Calculated properties

Calculations on CsKPdBr4 (I-4m2) with DFT (PBEsol) yield a volume of 37.7 Å³/atom.
With PET-OMAD-S (machine-learned potential), we obtain for orthorhombic ordered In0.5Ga0.5Se (Pmn21) a bulk modulus of 29 GPa.
With r2SCAN+rVV10+SOC, we obtain for monoclinic K1 S1 Tl1 (P21/m) a mean electron mass of 0.42 m_e.
Calculations on Hf2Pd (I4/mcm) with DFT (PBEsol) yield a volume of 19.1 Å³/atom. When Hf2Pd (I4/mmm) is measured, the volume is 19.48 Å³/atom (diffraction).
Calculations on tetragonal Ga3 Si1 Sr1 (I4mm) with PBEsol+D3(BJ) yield an energy of formation of -0.43 eV/atom.
Calculations on monoclinic Cu1 Ni1 O2 (C2/m) with PBEsol+SOC yield a density of states within about 0.4 eV of the Fermi level of 0.406 states/eV per atom, a largest spin moment on one atom of 1.069 μB and a largest orbital moment on one atom, in size of 0.088 μB.
With DFT (PBEsol), we obtain for rhombohedral Ag1 Sc1 Te2 (R3m) a volume of 28.2 Å³/atom.
With DFT (PBEsol), we obtain for monoclinic ordered Mg0.5Hg0.5O (C2/c) a volume of 13.0 Å³/atom.
With r2SCAN+SOC, we obtain for rhombohedral Mg1 Se3 Te1 Zn3 (R3m) a theoretical smallest direct gap of 0.974 eV.
With DFT (r2SCAN), we obtain for tetragonal Ag1 As1 Lu2 Se2 (I-4m2) a hole mass (harmonic mean over directions) of 0.864 m_e.
Calculations on Au2AgIn2Sn (P-4m2) (-2.25% biaxial strain in the (001) plane) with rMS-RPBEl (remark: doubtful) yield an energy relative to the unstrained cell of 3.336 meV/atom.
With DFT (r2SCAN), we obtain for rhombohedral Ag3 Rb3 Sb2 (R-3m) (at the lattice parameters of Cs3Ag3Sb2) a mean distance to the nearest neighbour of 3.193 Å and a mean distance from the Rb site to its first shell of neighbours of 4.119 Å.
With DFT (PBEsol), we obtain for rhombohedral ordered MgSe0.5Te0.5 (R3m) (remark: without LO-TO splitting) a top optical phonon of 296 cm-1.
Calculations on TiFeNiSi2 (I-4m2) with MACE-MPA-0 (machine-learned potential) (remark: without LO-TO splitting) yield a top optical phonon of 493 cm-1.
Calculations on cubic Co1 Si1 Ti2 (F-43m) with SevenNet-l3i5 (machine-learned potential) yield a longitudinal speed of sound in a polycrystal of 5.507 km/s, a transverse speed of sound in a polycrystal of 1.951 km/s and an elastic Debye temperature of 276.0 K.
With PBEsol+D3, we obtain for CuC2NH2I (P-1) a volume of 14.1 Å³/atom.
Calculations on orthorhombic Cl3 Cs1 Pb1 (Cmcm) with DFT-LDA (remark: doubtful: it relaxed to a cell whose proportions differ from the given one's by over 8%) yield a theoretical band gap of 2.70 eV.
Calculations on tetragonal Ag1 Al1 Mg2 Se4 (I-42m) ((001) biaxial strain, ε = +1.6%) with TPSS yield a theoretical band gap of 1.85 eV.
Calculations on trigonal S8 Sn1 Ta2 W1 (P3m1) with rVV10 yield an energy of formation of -0.80 eV/atom.
With DFT (PBEsol), we obtain for rhombohedral Ca2 Cl6 In1 K1 (R3) (at the lattice parameters of KCa2InBr6) a lowest optical phonon at the zone centre (negative if imaginary) of 12.35 cm⁻¹, a mean electronic relative permittivity of 2.787, a long-wavelength refractive index (mean over directions) of 1.669 and a birefringence (extraordinary less ordinary index) of -0.007.
Calculations on cubic Al1 Cu1 Pt1 Zr1 (F-43m) with DFT (PBEsol) (remark: without LO-TO splitting) yield a top optical phonon of 252 cm-1.
With PET-OMAD-S (machine-learned potential), we obtain for orthorhombic ordered Mg0.6Hg0.4O (Immm) a lowest optical phonon at the zone centre (negative if imaginary) of 37.30 cm⁻¹.
With DFT (r2SCAN), we obtain for MgLaAu2Zn2 (P-3m1) a density of states within about 0.2 eV of the Fermi level of 0.563 states/eV per atom.
With rVV10, we obtain for tetragonal Ca1 Nb2 Pt2 (I4/mmm) an energy of formation of -0.41 eV/atom.